Relaxed structures from a DFT study of InSb (F-43m) with Al on 3.12% of the In sites (4.5×10²⁰ cm⁻³); periodic array of neutral dopants, at the undoped r2SCAN+rVV10 lattice

They can include metastable forms, forms that only their symmetry keeps from distorting, and reference structures, such as a clean host or a free molecule. Many lattices were held, and may come from another functional.

A doped cell (1 Al, 31 In and 32 Sb atoms), relaxed in r2SCAN on the undoped crystal's lattice:
64
Lattice="13.0415 0 0 0 13.0415 0 0 0 13.0415" pbc="T T T"
In 3.236 3.234 0.003
In 9.805 9.803 0.002
Sb 1.558 1.554 1.556
Sb 8.152 1.628 1.628
Sb 4.88 4.876 1.624
Sb 11.412 4.888 1.628
Sb 1.631 8.149 1.629
Sb 8.163 8.161 1.624
Sb 4.892 11.41 1.628
Sb 11.487 11.481 1.555
In 3.239 0 3.235
In 0.002 3.234 3.235
In 0 9.802 3.236
In 9.807 13.038 3.233
In 6.52 3.258 3.259
In 3.261 6.516 3.259
In 9.783 6.521 3.258
In 6.524 9.78 3.259
Sb 4.88 1.623 4.877
Sb 11.411 1.628 4.888
Sb 1.626 4.876 4.876
Sb 8.154 4.888 4.888
Sb 4.891 8.15 4.89
Sb 11.418 8.161 4.877
Sb 1.632 11.41 4.888
Sb 8.166 11.415 4.877
In 6.523 -0.001 6.518
In 3.261 3.257 6.517
In 9.783 3.258 6.523
In 0.001 6.518 6.519
In 6.524 6.519 6.519
In 3.261 9.782 6.523
In 9.784 9.78 6.518
In 0.001 13.039 6.518
Sb 4.892 4.889 8.149
Sb 1.63 1.628 8.15
Sb 8.164 1.623 8.162
Sb 11.418 4.877 8.162
Sb 1.626 8.159 8.161
Sb 8.152 8.15 8.151
Sb 4.882 11.417 8.161
Sb 11.415 11.409 8.151
In 9.807 -0.001 9.802
In 13.04 3.234 9.804
In 6.524 3.258 9.78
In 3.261 6.52 9.781
In 9.784 6.518 9.781
In 0.005 9.802 9.805
In 6.518 9.78 9.782
In 3.238 13.039 9.803
Sb 4.89 1.629 11.411
Sb 1.632 4.886 11.41
Sb 8.165 4.877 11.415
Sb 4.879 8.161 11.417
Sb 11.412 8.151 11.412
Sb 8.153 11.409 11.41
Sb 11.485 1.555 11.483
Sb 1.56 11.483 11.483
In 9.806 3.234 13.039
In 0.002 6.518 13.038
In 6.521 6.519 13.04
In 3.237 9.804 13.04
Al 0.002 13.039 13.038
In 6.522 13.04 13.038
